## CaSrSiO4 (P21/m, no. 11), aluminum-on-silicon substitution (Al_Si), 1 in 4
DFT-PBEsol results
net spin moment of the cell: 1 μB
largest spin moment on one atom: 0.435 μB

## MnBa2S3 (Pnma, no. 62)
optB86b-vdW+U results
remark: not the ground state
largest spin moment on one atom: 4.469 μB
observed: ordered moment = 3.38 μB (orthorhombic Pnma, single crystal, for Mn, 4 K, single-crystal neutron diffraction)

## Al4Ni2IrRu(11-20) slab (R-3m, no. 166), 10.4 Å film
hybrid DFT (HSE06) results
remark: doubtful
density of states within about 0.2 eV of the Fermi level: 0.346 states/eV per atom

## VAgSrO4 (P21/m, no. 11), magnesium-on-silver substitution (Mg_Ag), 1 in 4
DFT-PBEsol results
substitution energy: -3.08 eV

## Zn4Au3RhLa2 (P-4m2, no. 115)
hybrid DFT (HSE06) results
density of states within about 0.4 eV of the Fermi level: 0.477 states/eV per atom

## CuTa2O6 (P-1), (001) surface, 5.9 Å film
hybrid DFT (HSE06) results
remark: not the ground state
largest spin moment on one atom: 0.784 μB

## GaAlSiO5 (Cmc21, no. 36)
DFT (r2SCAN) results
remark: doubtful: two programs disagree under PBEsol
hole mass (harmonic mean over directions): 1.911 m_e

## Zn8AuCuHf2 (Immm, no. 71)
GAM results
remark: doubtful: it includes the strain energy of another functional's geometry
energy of mixing from HfAuZn4 and HfCuZn4 in the P6/mmm structure: 1.188 meV/atom

## AlFeCr2 (F-43m, no. 216)
SevenNet-0 (machine-learned potential) results
energy of formation: -0.17 eV per atom

## Cd2SnGeAs4 (I-4), (100) surface, 6.0 Å film
DFT (r2SCAN) results
ionization potential: 4.81 eV

## NbTaTi2C2 (P3m1, no. 156), neutral missing niobium atom (v_Nb) (site 1 of 2), 48-atom cell
HSEsol results
density of states within about 0.4 eV of the Fermi level: 0.542 states/eV per atom

## CuNiIrS4 (Imma), neutral Cu vacancy, 28-atom cell, from the pure elements
DFT (r2SCAN) results
remark: doubtful: it includes the strain energy of another functional's geometry
defect formation energy: 1.24 eV

## Cs4HBr3 (Cmmm, no. 65)
SevenNet-0 (machine-learned potential) results
remark: doubtful: it relaxed to a cell whose proportions differ from the given one's by over 8%
bulk modulus: 12 GPa

## InGaSe2 (P3m1), sheet, 2 layers
HSE06@PBE results
calculated band gap: 1.75 eV

## Cu6Ni6Mn3Sc (R3, no. 146)
PET-OMat-S (machine-learned potential) results
bulk modulus: 130 GPa

## Ga8P3As4Sb (Pm, no. 6), selenium-on-arsenic substitution (Se_As) (site 2 of 4), 1 in 8
DFT (LDA) results
remark: doubtful: it includes the strain energy of another functional's geometry
substitution energy: 0.19 eV